DFT results

Within PBE, the (0001) surface of Fe3Ni2 in R-3m (12.3 Å slab) is found to have a surface energy of 2.2 J/m2.
Within r²SCAN, AuInO2 in R-3m is found to have a density of states within about 0.4 eV of the Fermi level of 0.097 states/eV per atom.
Within PBE, IrCu5 in C2/m is found to have a density of states within about 0.2 eV of the Fermi level of 0.569 states/eV per atom.
Within PET-OMat-S (machine-learned potential), a neutral W vacancy in Hf2Nb3WN6 in P3m1 (pure-element reservoirs, 48-atom supercell) is found to have a formation energy of -1.0 eV.
The (110) surface of Mg2SSe in P4/mmm (5.3 Å slab) was studied in PBEsol, where its surface energy equals 0.4 J/m2.
orthorhombic ZnGeN2 in Pna2_1 was studied in PBEsol, where its volume equals 12 Å³/atom. In experiments on it, the volume is 11.40 Å³/atom (diffraction).
Within PBEsol, the (111) surface of alpha-AuTi3 in Pm-3m (7.0 Å film) is found to have a surface energy of 2.0 J/m2.
Within PET-OMat-S (machine-learned potential), MnFeAl2Sn2 in P-4m2 is found to have a formation energy of -0.1 eV/atom.
A 2D sheet of TaSnSe4 in P2/m (1-layer-thick film) was studied in LDA, where its work function equals 5.5 eV.
Within PBEsol, a neutral S vacancy in Pb2SSe in R-3m (cell size N_atoms = 28) is found to have a computed widest gap near the Fermi level of 0.348 eV and a computed gap between filled and empty levels of 0.348 eV. In the lab, undoped PbS0.5Se0.5 (alloy, Fm-3m) shows a band gap of 0.33 eV (300 K).
Within r²SCAN, HfPdSi in Pnma is found to have a formation energy of -1.0 eV/atom.
Within PBEsol, InGaBi2 in P-4m2 (remark: doubtful) is found to have a density of states within about 0.2 eV of the Fermi level of 0.244 states/eV per atom.
Hf2ZrSe3Te3 in P3m1 was studied in PBE+D3(BJ), where its density of states within about 0.4 eV of the Fermi level equals 0.225 states/eV per atom.
Within revPBE, the (001) surface of rock-salt InN in Fm-3m (7.0 Å film) (remark: doubtful) is found to have a work function of 4.1 eV.
2H-WS2 in P63/mmc was studied in r2SCAN+D3(BJ), where its lattice constant a equals 3.169 Å and its lattice constant c equals 12.39 Å. Experimentally, it has a = 3.18 Å (tungstenite).
Within PBE, a neutral Ge vacancy (site 3 of 5) in Ge5Si9 in Cm (42-atom supercell, Si-rich conditions) (remark: doubtful) is found to have a formation energy of 2.2 eV.
A Zn-on-Sc substitution (site 1 of 2) in InGa5Sc2N8 in P-42m (1 out of 4) was studied in PBEsol, where its lattice constant a equals 4.586 Å, its lattice constant c equals 9.417 Å, its mean distance from the doped site to its 4 nearest neighbours equals 2.021 Å and its change in volume per atom equals -1.183 %.
Neutral interstitial Ge in GeSi3 in R3m (Si-rich limit, 52-atom supercell under +1% (0001) biaxial strain ({111} of the parent cubic lattice)) was studied in MACE-MPA-0 (machine-learned potential), where its formation energy equals 3.0 eV.
Mg4SiGe3N8 in P1 was studied in PBE, where its formation energy equals -0.7 eV/atom.
YScInN3 in I4mm was studied in PBEsol, where its formation energy equals -1.2 eV/atom.
The (110) surface of zincblende GaP (11.5 Å slab) was studied in PBE+D3(BJ), where its ionization energy equals 5.3 eV. In the lab, it shows an ionisation energy of 5.98 eV (single crystal, (110) face, 1x1 surface).
YSc3In2P5N in C2/m was studied in MACE-MPA-0 (machine-learned potential), where its bulk modulus equals 82 GPa.
Within PBE, a Sn-on-As substitution (4-fold site) in InGaNAs in P3m1 (1 out of 8) is found to have a density of states within about 0.4 eV of the Fermi level of 0.137 states/eV per atom.
Within MACE-MPA-0 (machine-learned potential), Ba2Ag4HfZrO8 in P-1 is found to have a transverse speed of sound in a polycrystal of 2.094 km/s and an elastic Debye temperature of 264.0 K.